Computed values

Q: What does DFT-PBEsol give for Al1 Hf5 Zn2 [I4/mmm, tetragonal] (lattice fixed to that of Ti5Zn2Al)?
A: The c33 is 278.3 GPa, the c44 is 133.9 GPa, the Poisson's ratio (Hill) is 0.340, the speed of sound (longitudinal, polycrystalline) is 4.830 km/s, the shear sound speed (polycrystalline) is 2.379 km/s and the θD from the mean sound velocity is 319.1 K.

Q: What does DFT (LDA) give for PdS [P63/mmc]?
A: The density of electronic states g(E) within roughly 0.2 eV on either side of the Fermi level is 0.445 states/eV per atom, the mean Fermi velocity ⟨vF⟩ is 4.153 10⁵ m/s, the shear modulus (VRH average) is 9.30 GPa, the E_Hill is 27.37 GPa, the c11 is 170.4 GPa and the c12 is 165.8 GPa.

Task: estimate the r2SCAN0 result for CdZnSSe [P63mc].
Answer: calculated band gap Eg 3.16 eV
As measured, Cd0.5Zn0.5S0.5Se0.5 (wurtzite, P63mc) has a band gap of 2.43 eV (film, 300 K, optical transmission).

Q: What does DFT-PBEsol give for MnHg3Se4 [P-43m]?
A: The lattice constant a is 6.043 Å, the mass density is 7.318 g/cm^3, the average nearest-neighbor distance ⟨dNN⟩ is 2.555 Å, the smallest first-neighbour distance of manganese is 2.492 Å and the first-shell Mn bond distance (max.) is 2.492 Å.

Q: What does DFT (LDA) give for F3 V1 [Pm-3m, cubic] (moments alternating up-down-up-down)?
A: The density of electronic states g(E) within roughly 0.4 eV on either side of the Fermi level is 0.722 states/eV per atom, the maximum spin magnetic moment on a single atom is 1.367 μB and the relative energy (FM start = 0) is 19.46 meV per V atom.

Q: What does MN12-SX give for Al2 Cl2 S1 Se1 [Pm, monoclinic] (ε_[010] = +1.2%, uniaxial)?
A: The absorption edge at α = 10 μm⁻¹ is 5.586 eV, the power reflection coefficient at 589 nm is 10.97 %, the index of refraction at 589 nm is 1.990, the imaginary refractive index (589 nm) is 0.000, the index of refraction at 193 nm is 2.935 and the imaginary refractive index (193 nm) is 0.527.

Q: What does PET-MAD-S 1.6 (machine-learned potential) give for Nb1 Sb1 V2 [Ama2, orthorhombic] (remark: without LO-TO splitting)?
A: The ω_max(Γ) is 263 cm^-1.

Task: estimate the PBEsol+SOC result for GdPt3Ge [P4mm].
Answer: density of electronic states g(E) within roughly 0.2 eV on either side of the Fermi level 0.474 states/eV per atom, maximum spin magnetic moment on a single atom 6.730 μB and largest single-atom μ_orb (magnitude) 0.064 μB

Q: What does DFT-PBEsol give for Al1 Ca2 Li1 Se4 [I-4, tetragonal]?
A: The mh* (harmonic average over directions) is 1.728 mₑ, the shear modulus (VRH average) is 5.43 GPa, the E_Hill is 15.26 GPa, the c11 is 51.81 GPa and the c12 is 33.26 GPa.

Q: What does DFT-PBEsol give for C2 Cu1 N3 [Pnma, orthorhombic]?
A: The cell volume per atom is 13.5 Å³/atom.

Q: What does DFT-r2SCAN give for Co1 Ge1 Zn2 [P63/mmc, hexagonal]?
A: The cell volume per atom is 13.7 Å³/atom.

Task: estimate the MN15-L result for ZrIrPb [P-62m].
Answer: density of electronic states g(E) within roughly 0.2 eV on either side of the Fermi level 0.220 states/eV per atom